C₃LaLi₃N₆ (space group R3c, No. 161)
functional: r2SCAN meta-GGA
magnetization M: 0.0 μ_B/atom

BeLiO₄V (space group I4̄, No. 82)
functional: r2SCAN+U
magnetization M: 0.0 μ_B/atom

Se₃SiTb (space group R3̄, No. 148)
functional: r2SCAN meta-GGA
remark: 4f moments left out
magnetization M: 0.0 μ_B/atom

delafossite copper indium oxide (space group R3̄m, No. 166)
functional: r2SCAN+rVV10
magnetization M: 0.0 μ_B/atom

Ir3Te6S2 (space group R-3)
functional: r2SCAN meta-GGA
remark: the magnetic order is undecided
magnetization M: 0.1 μ_B/atom

C₈Ge₇V₁₄ (space group P6̄m2, No. 187)
functional: r2SCAN meta-GGA
magnetization M: 0.0 μ_B/atom

Ta₂Te₃ (space group R3̄m, No. 166)
functional: r2SCAN+rVV10
magnetization M: 0.0 μ_B/atom

Ti4Sn2O9 (space group C2)
functional: r2SCAN meta-GGA
magnetization M: 0.0 μ_B/atom

Mg7GeV15O31(OH) (space group P1)
functional: r2SCAN+U
remark: the magnetic order is undecided
magnetization M: 0.1 μ_B/atom

β-rhenium dioxide
functional: r2SCAN meta-GGA
magnetization M: 0.0 μ_B/atom

B₂Cd₇F₈S₆ (space group P4̄, No. 81)
functional: r2SCAN+rVV10
magnetization M: 0.0 μ_B/atom

GaLa₂Ni₂ (space group Immm, No. 71)
functional: r2SCAN meta-GGA
magnetization M: 0.0 μ_B/atom

YCo4Al (space group Cccm)
functional: r2SCAN meta-GGA
magnetization M: 1.0 μ_B/atom
experiment: YCo4Al (alloy, P6/mmm): saturation moment per atom = 0.7 μB (4 K, magnetisation to 9 T)

AgGaOS (space group P2₁/c, No. 14)
functional: HSE06 hybrid DFT
magnetization M: 0.0 μ_B/atom

Cu2ZnSnS4 (space group I-42m)
functional: HSE06 hybrid DFT
magnetization M: 0.0 μ_B/atom

bismuth telluride (space group P3̄m1, No. 164)
functional: r2SCAN+rVV10
magnetization M: 0.0 μ_B/atom